First-principles data

DFT-r2SCAN run on tetragonal Cu4Pd5W (P4/mmm) finished: volume = 13.6 Å³/atom
DFT-HSE06 run on CdHgZn2Te4 (R3m), Ag substituting for Zn (site 2 of 2), 1 in 8 finished: computed widest gap near the Fermi level = 0.998 eV, computed gap between filled and empty levels = 0.000 eV
DFT-r2SCAN run on rhombohedral Ti4C (R-3m), (10-11) surface plane, 7.7 Å thick film finished: mean distance to the nearest neighbour = 2.341 Å, distance between the film's outermost nuclei = 6.700 Å, shortest distance between two atoms = 2.024 Å
DFT-r2SCAN run on Ag7Cu3 (R-3m), neutral Cu vacancy (6-fold site), 40-atom cell finished: mean outward shift of the defect site's first shell of neighbours = -0.176 Å, largest shift of a host atom = 0.179 Å
DFT-PBEsol run on tetragonal PtFe8 (I4/mmm), (100) surface plane, 4.3 Å thick film finished: mean distance to the nearest neighbour = 2.400 Å, distance between the film's outermost nuclei = 3.085 Å, shortest distance between two atoms = 2.344 Å
SCAN0 run on orthorhombic V2Ni3O8 (Cmce), Al_V defect, 1 out of 4 (remark: doubtful: the run may have ended in a false, metastable or unconverged electronic or spin state) finished: computed widest gap near the Fermi level = 1.677 eV, computed gap between filled and empty levels = 0.000 eV; vs experiment: undoped V2Ni3O8 (Kagome staircase, commensurate antiferromagnetic state, Cmce): band gap = 2.35 eV (single crystal, 1.6 K, optical absorption)
DFT (LDA) run on rhombohedral TlRuF6 (R-3m), (11-20) surface plane, 3.8 Å thick film finished: electron affinity = 6.64 eV
DFT-r2SCAN run on orthorhombic perovskite NbKO3, Ge_Nb defect, 1 out of 8 (remark: doubtful: the moment doesn't fit the electron count, so bands are partly filled on this k-mesh) finished: computed widest gap near the Fermi level = 2.341 eV, computed gap between filled and empty levels = 0.000 eV
rev-vdW-DF2 run on rhombohedral In2Cd3O6 (R3m), Pb_In defect (5-fold site), 1 out of 6 finished: computed gap between filled and empty levels = 0.000 eV
DFT-PBEsol run on Au4InSn2 (Pbam), (010) surface, 10.4 Å film finished: surface energy = 0.71 J/m2
DFT (LDA) run on CdBr2 (R-3m), sheet, 1 layer finished: ionization energy = 7.10 eV
DFT-PBEsol run on PtCu4Ga (P-3m1), (11-20) surface, 6.2 Å film finished: surface energy = 1.49 J/m2
r2SCAN+rVV10 run on rhombohedral InSe, Au_In defect (site 2 of 2), with 25% gold finished: computed gap between filled and empty levels = 0.000 eV
DFT-HSE06 run on tetragonal YbHBr (P4/nmm) finished: volume = 21.5 Å³/atom
DFT-PBEsol run on hexagonal Ni6ZrSi6 (P6/mmm) finished: density = 6.499 g/cm³, mean distance to the nearest neighbour = 2.369 Å, lattice constant a = 4.896 Å, lattice constant c = 7.532 Å, mean distance from Ni to its 10 nearest neighbours = 2.430 Å
DFT-PBEsol run on KAsF6 (C2/m), (001) surface, 16.8 Å film finished: ionization energy = 9.68 eV
PET-OMAD-S (machine-learned potential) run on monoclinic AgLa2Si2 (C2/m) finished: volume = 23.1 Å³/atom
DFT-HSE06 run on tetragonal Rh5FeMg4 (P4/mmm), (101) surface plane, 9.0 Å thick film finished: net moment = 0.56 μB/atom
MS-B86bl run on orthorhombic Ag3SF2 (Immm), (010) surface plane, 7.3 Å thick film finished: computed band gap = 0.00 eV
HSEsol run on orthorhombic Pd2Sc2Ge3 (Cmcm), (010) surface plane, 8.8 Å thick film finished: density of states within about 0.2 eV of the Fermi level = 0.422 states/eV per atom
DFT-r2SCAN run on tetragonal Pd2CoFe (I4/mmm), neutral V_Fe defect, 32-atom cell, chemical potentials of the pure elements finished: defect formation energy = 1.81 eV
DFT-HSE06 run on tetragonal PtGdSi (I41md), (100) surface plane, 8.2 Å thick film (remark: doubtful: it includes the strain energy of another functional's geometry) finished: surface energy = 1.54 J/m2
vdW-DF-C09 run on tetragonal Au2Ag2GeSb3 (P4/mmm) finished: density of states within about 0.4 eV of the Fermi level = 0.478 states/eV per atom
DFT (LDA) run on orthorhombic Hg2CdSe3 (Cmc21) finished: volume = 27.7 Å³/atom
DFT-HSE06 run on AgAuCuSn (P21/m), (001) surface, 10.4 Å film finished: density of states within about 0.2 eV of the Fermi level = 0.253 states/eV per atom
MACE-MPA-0 (machine-learned potential) run on HfZrN2O (I4mm) finished: energy of mixing from Zr2N2O and Hf2N2O in the I4/mmm structure = -8.072 meV/atom
DFT (LDA) run on 1T-TiTe2 (P-3m1), Bi substituting for Te, 1 in 18 (remark: doubtful: it includes the strain energy of another functional's geometry) finished: substitution energy = 1.12 eV
BEEF-vdW run on rock-salt CrN, Ta_Cr defect, 1 out of 16 (remark: not the ground state) finished: density of states within about 0.4 eV of the Fermi level = 0.800 states/eV per atom, spin polarisation near the Fermi level = 53.74 %, largest spin moment on one atom = 2.404 μB
DFT-r2SCAN run on MgZn3Se3Te (R3m), In substituting for Zn (site 3 of 3), 1 in 12 finished: substitution energy = 1.61 eV
optB88-vdW run on SrIrBN (P4/nmm), (100) surface, 9.4 Å film finished: density of states within about 0.2 eV of the Fermi level = 0.600 states/eV per atom
vdW-DF-cx run on Mn2Co3PtNi2 (Cmmm) finished: net moment = 1.45 μB/atom
DFT-HSE06 run on MgZnAl4O8 (Amm2) (remark: doubtful: it includes the strain energy of another functional's geometry) finished: energy of mixing from MgAl2O4 and ZnAl2O4 in the Cmcm structure = -0.024 meV/atom